Calculated properties

| formula | symmetry | case | experimental value | functional | result |
|---|---|---|---|---|---|
| PtSbTe | No. 198 | - | - | r2SCAN | crystallographic density D$_x$ 10.25 g/cm³; energy relative to competing phases 50 meV atom⁻¹; cohesive energy per atom 3.92 eV per atom; N(E$_F$) 0.41 per eV per atom |
| AlFe$_4$V$_2$Si | No. 166 | no spin | - | r2SCAN | volume 11.0 Å³ per atom |
| Ni$_2$CuO$_4$ | No. 2 | - | - | r2SCAN | E$_f$ -0.96 eV per atom |
| Na4OI2 | I4/mmm | - | bulk modulus = 52 GPa (tetragonal) | PBE | bulk modulus B 20 GPa |
| CrKRb$_2$F$_6$ | No. 225 | - | volume = 17.14 Å³/atom (diffraction) | PBE | volume 18.0 Å³ per atom |
| CoLiBO$_3$ | No. 2 | - | - | r²SCAN+U | magnetic moment per atom 0.00 μB/atom |
| Ho2MgO4 | Fd-3m | - | - | r2SCAN | volume 14.1 Å³ per atom |
| Be$_2$Na$_2$GeSe | No. 25 | - | - | HSE06 | calculated band gap 0.00 eV |
| GaZnCuSe$_3$ | No. 9 | - | - | r2SCAN | E$_f$ -0.65 eV per atom |
| Re$_2$SrO$_8$ | No. 87 | - | - | r²SCAN+rVV10 | calculated band gap 4.62 eV |
| Ba3U4O13 | I4/mmm | - | - | r2SCAN | crystallographic density D$_x$ 8.16 g/cm³; energy relative to competing phases 152 meV atom⁻¹; cohesive energy per atom 6.64 eV per atom |
| AlZnPSe | No. 31 | - | - | r2SCAN | r2SCAN high-frequency relative permittivity 6.82 |